## AgHg2GaTe4 (silver mercury gallium telluride) (I-42m), fixed AgCd2GaTe4 cell
HSE06 results
theoretical band gap: 0.56 eV

## IrNiSi2 (iridium nickel silicide) (Pmn2_1)
r2SCAN results
electronic density of states near the Fermi level (within about 0.2 eV): 0.154 states/eV per atom

## Nb3Ru (C2/m)
r2SCAN results
electronic density of states near the Fermi level (within about 0.4 eV): 0.594 states/eV per atom

## BaCa3Pd (Pm-3m)
TPSS results
E_form: -0.25 eV per atom

## CsNaY2Se4 (P-6m2)
HSE06 results
E_form: -1.94 eV per atom

## BaSrZnB2O6 (Cm)
r²SCAN+D3(BJ) results
conduction-band effective mass: 0.50 m0

## Sr2Ru4GaGeAs2 (Amm2)
HSE06 results
volume: 19.1 Å³ per atom

## Ga3AlPBi3 (Pmm2)
PET-OMAD-S (machine-learned potential) results
remark: without LO-TO splitting
maximum zone-center phonon frequency (no LO-TO splitting): 349 cm^-1

## orthorhombic barium disilicide, +1.6% (010) biaxial strain
r2SCAN results
remark: doubtful
ε(0): 17.5

## VSSe (P3m1)
HSE06+D3(BJ) results
largest atomic spin magnetic moment: 1.119 μ_B

## InMnGaF6 (indium manganese gallium fluoride) (P312), -3% (0001) biaxial strain
mTASK results
largest atomic spin magnetic moment: 4.738 μ_B

## Ti-Ir-Co-Al compound TiIrCoAl (F-43m), external pressure of 12 GPa
PBEsol results
frequency of the lowest Γ-point optical mode (negative values denote imaginary frequencies): 205.6 cm^-1

## Li2LuO6Cl (R-3), external pressure of 8 GPa
r2SCAN results
unit cell dimension a: 4.769 angstrom
cell parameter along the c axis: 14.12 angstrom
density: 5.737 g/cc
mean NN distance: 1.750 angstrom
Cl-site bond length averaged over the 6 nearest neighbours: 1.654 angstrom

## AlSc2Zr (P4/mmm)
PET-MAD-S 1.6 (machine-learned potential) results
second-order elastic constant C44: 70.89 GPa
isotropic Poisson ratio (VRH): 0.225
longitudinal sound velocity vl (polycrystalline): 5.834 km/s
transverse elastic wave velocity in the polycrystal: 3.475 km/s
θD from the mean sound velocity: 409.9 K

## CsKSeS (P3m1)
PBE0 results
theoretical band gap: 2.89 eV

## ordered Hf0.5Zr0.5SeTe (C2/m)
optB86b-vdW results
electronic density of states near the Fermi level (within about 0.2 eV): 0.158 states/eV per atom

## Zr2CuB2 (Cmmm)
PBEsol results
E_form: -0.66 eV per atom

## Si3Ge4 (R-3m)
r2SCAN results
frequency of the lowest Γ-point optical mode (negative values denote imaginary frequencies): 46.46 cm^-1
lattice thermal conductivity (κxx + κyy + κzz)/3 at room temperature: 57.20 W/(m K)
lattice contribution to the thermal conductivity normal to the c axis at room temperature: 64.91 W/(m K)
κL along the c axis at room temperature: 41.77 W/(m K)
average κL at room temperature (isotopically pure): 66.61 W/(m K)

## Zr-Cu-Zn compound ZrCuZn2 (F-43m), fixed ZrAuZn2 cell
PBEsol results
remark: doubtful
ρ(300 K): 28.7 micro-ohm cm

## TiAgB (titanium silver boride) (Cmcm), +2.4% (100) biaxial strain
MACE-MPA-0 (machine-learned potential) results
frequency of the lowest Γ-point optical mode (negative values denote imaginary frequencies): 101.1 cm^-1

## Cs2MoOBr5 (I4mm), +3% (001) biaxial strain
N12-SX results
net magnetization: 0.11 μ_B/atom

## Ca2LiO2Br (R-3m)
r²SCAN+D4 results
remark: without LO-TO splitting
maximum zone-center phonon frequency (no LO-TO splitting): 817 cm^-1

## Na2ThCl6 (sodium thorium chloride) (P-31m)
vdW-DF2 results
E_form: -2.33 eV per atom

## ordered Sn0.5Ge0.5Se0.75Te0.25 (Pm), +4.5% [010] uniaxial strain
r²SCAN+rVV10 results
remark: without LO-TO splitting
maximum zone-center phonon frequency (no LO-TO splitting): 210 cm^-1

## ordered Na0.5Li0.5InTe2 (I-4), sheared by +1.5% between the [001] and [100] axes
PET-OMAD-S (machine-learned potential) results
energy relative to the unstrained structure: 0.233 meV per atom
shear stress: 0.128 GPa

## TaTiNbAu (P4mm)
PBEsol results
frequency of the lowest Γ-point optical mode (negative values denote imaginary frequencies): 100.3 cm^-1

## ordered Sn0.75Ge0.25O2 (P-4m2), external pressure of 2.5 GPa
HSE06 results
unit cell dimension a: 3.906 angstrom
cell parameter along the c axis: 9.893 angstrom
density: 6.126 g/cc
mean NN distance: 1.967 angstrom

## pyrochlore-type scandium disilicate, external pressure of 4 GPa
PET-OMAD-S+D3(BJ) (machine-learned potential) results
volume: 8.8 Å³ per atom
experiment: Sc2Si2O7 (C2/m) at ambient pressure: volume = 11.47 Å³/atom (diffraction)

## Sr6Te2S3Se (C2)
r²SCAN+D4 results
remark: doubtful: it includes the strain energy of another functional's geometry
E_form: -2.29 eV per atom

## ordered AlP0.75Sb0.25 (P3m1), fixed Ga4P3Sb cell
PBEsol results
frequency of the lowest Γ-point optical mode (negative values denote imaginary frequencies): 47.10 cm^-1

## Ti-Mo-Pt compound Ti2MoPt (Fm-3m)
BEEF-vdW results
electronic density of states near the Fermi level (within about 0.2 eV): 0.450 states/eV per atom
average Fermi velocity: 3.203 10⁵ m/s

## Hf3ZrCN3 (Pmmm)
PBEsol results
remark: without LO-TO splitting
maximum zone-center phonon frequency (no LO-TO splitting): 615 cm^-1